Li2VO3 (Cc, monoclinic) ((001)-layered antiferromagnetic order) was studied in PBE, where its total magnetic moment per atom equals 0.00 μB per atom. MgAg6Cl8 (Fm-3m) (+0.8% biaxial strain in the (110) plane) was studied in PBEsol, where its E_strained − E_unstrained equals 0.301 meV per atom and its ⟨σ∥⟩ (tension positive) equals 0.292 GPa. Within PBE, zinc aluminate (Pnma, orthorhombic) is found to have an atomic volume of 9.7 Å³ per atom. Measurements on ZnAl2O4 (Fd-3m) find a volume of 9.46 Å³/atom (diffraction). Within PBEsol, HfZrSe4 (Pmmn, orthorhombic) is found to have an atomic volume of 23.1 Å³ per atom. BAlAsSb (P3m1, trigonal) was studied in LDA, where its ΔHf equals 0.35 eV atom⁻¹. cassiterite (tin(IV) oxide) was studied in GLLB-SC, where its computed band gap equals 2.59 eV. As measured, it has a band gap of 3.6 eV (tetragonal). Hf5Nb3 (Pm, monoclinic) (15 GPa) was studied in PET-MAD-S 1.6 (machine-learned potential), where its atomic volume equals 18.4 Å³ per atom. Within LDA, zirconium(IV) telluride (P-3m1, trigonal) (biaxially strained by +2% in the (0001) plane) is found to have an atomic volume of 29.4 Å³ per atom. Cs4Cu6Te5 (P31m, trigonal) (biaxially strained by +2.4% in the (11-20) plane, cell otherwise fixed) was studied in PBE, where its average nearest-neighbor distance equals 2.832 Å, its d_min(Te–first shell) equals 2.457 Å and its first-shell Te bond distance (max.) equals 2.481 Å. Within r2SCAN, dilithium carbonate (P6_3/mcm, hexagonal) is found to have a computed band gap of 4.40 eV. When Li2CO3 (C2/c) is measured, the optical gap is 7.5 eV (roughly, between 7.1 and 7.6 eV by the onset's assumed shape, at 295 K, by reflection electron energy loss spectroscopy). Within r2SCAN, Zr3Si (P4_2/n, tetragonal) is found to have an atomic volume of 20.7 Å³ per atom. Cs4V2S5 (Cm) (-2.4% biaxial strain in the (010) plane, other dimensions held) was studied in PBEsol, where its average nearest-neighbor distance equals 2.609 Å, its d_min(V–first shell) equals 2.153 Å and its first-shell V bond distance (max.) equals 2.167 Å. willemite-II trisilicon tetranitride (+2.4% strain applied along the [111] axis) was studied in MACE-MPA-0 (machine-learned potential), where its atomic volume equals 9.9 Å³ per atom. Experimentally, unstrained Si3N4 (P63/m) has a volume of 10.39 Å³/atom (200 K, diffraction). Within SCAN, In3NPAs (P3m1, trigonal) is found to have a density of states N(E) averaged over approximately EF ± 0.2 eV of 0.104 states/eV per atom. Within PBE, Ta2AsP (Imm2, orthorhombic) is found to have an atomic volume of 16.8 Å³ per atom. Within PET-MAD-S 1.6 (machine-learned potential), Ti5Al2C3 MAX phase (biaxially strained by +1% in the (10-10) plane) is found to have an atomic volume of 13.4 Å³ per atom. Ge2SSe (P2_1/m, monoclinic) (biaxially strained by +2.4% in the (001) plane) was studied in rev-vdW-DF2, where its atomic volume equals 23.1 Å³ per atom. Within r2SCAN, WTaGeSi3 (Cm, monoclinic) is found to have a ΔHf of -0.25 eV atom⁻¹. Within PBE, MgZn3O4 (Pmm2) is found to have a first-shell O bond distance (max.) of 2.011 Å. Sc2AlN3 (I4/mmm, tetragonal) was studied in r2SCAN, where its computed min. direct gap equals 0.765 eV. wurtzite indium monoantimonide (P6_3mc, hexagonal) (0.5 GPa) was studied in MACE-MPA-0 (machine-learned potential), where its elastic stiffness constant C44 equals 16.62 GPa, its VRH Poisson's ratio equals 0.314, its vL (polycrystal) equals 3.447 km/s, its S-wave velocity of the polycrystalline material equals 1.795 km/s and its Debye temperature derived from elastic moduli equals 181.7 K. Measurements on InSb (F-43m) at ambient pressure find a longitudinal speed of sound of 3.59 km/s (293 K), a transverse speed of sound of 1.91 km/s (293 K) and a Debye temperature of 203 K. Measurements on InSb (sphalerite, F-43m) at ambient pressure find a Poisson's ratio of 0.27. Within PBE, YMnBi2 (I4/mmm) is found to have a unit-cell parameter a of 4.439 Å, a lattice parameter c of 21.19 Å, a crystallographic density Dx of 8.939 g/cc, an average nearest-neighbor distance of 3.040 Å, a d_min(Mn–first shell) of 2.884 Å and a first-shell Mn bond distance (max.) of 3.494 Å. BaClI (F-43m, cubic) was studied in PBE, where its ΔHf equals -2.22 eV atom⁻¹. Within PBE, MgMn2S4 (Fd-3m, cubic) (-4.5% strain applied along the [110] axis) is found to have a total magnetic moment per atom of 0.58 μB per atom. Within SevenNet-l3i5 (machine-learned potential), lithium niobite (P3m1, trigonal) is found to have a ΔHf of -2.12 eV atom⁻¹. CoNi3Ge2Si2 (Pm, monoclinic) (biaxially strained by +2.25% in the (001) plane, cell otherwise fixed) was studied in PBEsol, where its average nearest-neighbor distance equals 2.315 Å, its d_min(Ni–first shell) equals 2.306 Å and its first-shell Ni bond distance (max.) equals 2.932 Å. Ga2Al2Sb3As (R3m) (+1% biaxial strain in the (11-20) plane) was studied in PBE, where its unit-cell parameter a equals 4.361 Å, its lattice parameter c equals 42.43 Å, its crystallographic density Dx equals 4.551 g/cc, its average nearest-neighbor distance equals 2.624 Å, its d_min(Ga–first shell) equals 2.514 Å and its first-shell Ga bond distance (max.) equals 2.700 Å. SiSn (Fm-3m) was studied in PBE+SOC (remark: doubtful: it includes the strain energy of another functional's geometry), where its E − E(Pmma) equals -76.02 meV per atom. Ga6N5P (Cm, monoclinic) (+4.5% strain applied along the [010] axis) was studied in PBEsol, where its atomic volume equals 12.9 Å³ per atom. Within MACE-MPA-0 (machine-learned potential), Pb2ZrSnO6 (P4/mmm, tetragonal) (remark: without LO-TO splitting) is found to have an ω_max(Γ) of 744 1/cm. TaNbSe5 (I4mm, tetragonal) was studied in PET-OMat-S (machine-learned potential), where its ΔHf equals -0.25 eV atom⁻¹. Be2Pd3 (Fmmm, orthorhombic) was studied in PET-OMAD-S (machine-learned potential), where its atomic volume equals 11.7 Å³ per atom.